Computed values

Ga2In2As3Sb
functional: PBEsol
mixing enthalpy ΔH_mix relative to the binaries: 48.9 meV atom⁻¹

rhombohedral Y₂GeBr₂ (R-3m)
functional: HSE06
calculated minimum direct band gap: 1.06 eV

Mg2ZnAs2 (P3m1)
functional: r2SCAN
formation enthalpy: -0.60 eV/atom

cubic La₃Lu (Pm-3m), (111) surface
functional: PBE
workfunction: 3.16 eV

rhombohedral La₂LuScO₆ (R3)
functional: r2SCAN
formation enthalpy: -3.78 eV/atom

BeGaAsI (P-3m1)
functional: HSE06+D3
calculated band gap: 1.20 eV

RbLiIn2O4 (R-3m)
functional: r2SCAN
theoretical density: 6.09 g/cm3
cohesive energy per atom: 4.13 eV/atom

Cu2ZrSn (P63/mmc), (11-20) surface
functional: PET-MAD
adsorption energy of intact CH₄ from a machine-learned potential, with geometries optimized by the same potential: -0.37 eV
MLIP energy of adjacent coadsorbed CH₄ fragments (MLIP-relaxed structures): -0.49 eV

trigonal Na₃IrCl₆ (P-31c)
functional: r2SCAN
net magnetic moment μ: 0.00 Bohr magnetons per atom

tetragonal Sr₅Ge₃ (I4/mcm)
functional: PBE
atomic volume: 33.2 Å3/atom
measured: volume = 32.61 Å³/atom (298 K, diffraction)

GaP:Mg (N_Mg = 10^16.9 cm⁻³, T_growth = 800 °C, anion share = 0.5)
functional: HSE (33% exact exchange) defect energies in mass action
log10 of the hole concentration in cm⁻³: 16.88
supersaturation Δμ: -0.315 eV

TaGa3 (I4/mmm)
functional: r2SCAN
net magnetic moment μ: 0.00 Bohr magnetons per atom

SnP2O6 (C2)
functional: r2SCAN+rVV10
net magnetic moment μ: 0.00 Bohr magnetons per atom

monoclinic Au₂Re₃Se₆ (C2/c), H in an interstitial position
functional: r2SCAN, against HSE06's band edges
donor transition level below the conduction band minimum: 0.35 eV
acceptor ionization energy: 1.00 eV
trap depth of the deepest defect level, relative to the nearest band edge: 0.35 eV

cubic RhAs₃ (Im-3), (100) surface
functional: r2SCAN+rVV10
γ_surf: 1.33 J/m^2

Ga₃InPAs₃ on −1%-strained Ga₄As₃Sb (anion first)
functional: VASP (LAK)
remark: positive if it keeps its carrier in the second material
valence band edge offset: 0.361 eV
conduction band discontinuity: 0.135 eV

monoclinic NaTl₂F₄ (C2/m), (100) surface
functional: r2SCAN+rVV10
γ_surf: 0.34 J/m^2

monoclinic SmHo₂Ni₂ (C2/m)
functional: r2SCAN
atomic volume: 22.4 Å3/atom

orthorhombic InAsO₄ (Cmcm)
functional: r2SCAN+rVV10
me*: 0.31 m_0

tetragonal Ba₂Ru₃ZnP₄ (P4/nmm), (001) surface, another cut
functional: r2SCAN+rVV10
γ_surf: 1.09 J/m^2

alpha-Al₂O₃ (R-3c)
functional: r2SCAN
theoretical density: 3.99 g/cm3
cohesive energy per atom: 6.45 eV/atom
measured: density = 3.97 g/cm³ (α (corundum), 298 K), cohesive energy = 6.38 eV per atom (rhombohedral, atomization enthalpy at 298 K, thermochemical cycle)

orthorhombic BaI₂·H₂O (Pnma), start: r²SCAN
functional: G₀W₀@r2SCAN
lowest direct Eg^QP (G0W0 from r2SCAN): 6.07 eV
minimum direct gap minus fundamental gap from G0W0 on top of r2SCAN: 0.00 eV

Te defect in 6e14 cm⁻³ doped Si of thickness 3 µm
functional: VASP (PBE, one k-point)
last level's depth below the conduction band minimum: 0.382 eV
log10 dark current: -16.5 A/cm²

orthorhombic LiMgPd (Cmmm), no spin
functional: r2SCAN
atomic volume: 15.8 Å3/atom

Os(0001) surface under −1.5% strain at 75 °C and 100 Pa
functional: VASP (RPBE)
remark: counted from water less hydrogen
energy of O(ads): 0.15 eV

CsCl-type ZrZn
functional: PET-OMat, on slabs that it relaxed and DFT didn't
average surface energy of the equilibrium crystal shape from slabs relaxed only with a machine-learning potential: 1.55 J/m^2
surface area contribution of the main facet family to the equilibrium morphology (slabs optimised with an ML potential alone): 36 %
Wulff shape flatness (slabs relaxed with an MLIP only): 1
elongation ratio of the Wulff construction (ML-potential-relaxed slabs, no DFT relaxation): 1
Wulff particle sphericity Ψ (slabs relaxed by MLFF only): 0.98

hexagonal Mg₃V₅B₁₂ (P-6m2)
functional: r2SCAN, from the Fermi surface
average plasma frequency ωp: 4.46 eV

dilute solid solution of bismuth in silver held at 400 °C and −0.8 GPa
functional: PBEsol
remark: positive pressure is hydrostatic tension
binding energy of the vacancy–solute complex: 0.275 eV
ν0: 1.87 THz

Cu₂O:Li (N_Li = 10^16.1 cm⁻³, T_growth = 890 °C, anion share = 1)
functional: our DFT code (r2SCAN)
acceptor ionization energy: 0.145 eV
common logarithm of the compensating charge per cubic centimetre: 16.17

hexagonal KHo₂Al₇C₇ (P-6m2)
functional: r2SCAN
remark: 4f moments left out
net magnetic moment μ: 0.00 Bohr magnetons per atom

monoclinic Ce₂N₂Te (C2/m)
functional: r2SCAN+rVV10
atomic volume: 20.4 Å3/atom

hexagonal Mg₃Ir (P6₃cm)
functional: r2SCAN
formation enthalpy: -0.35 eV/atom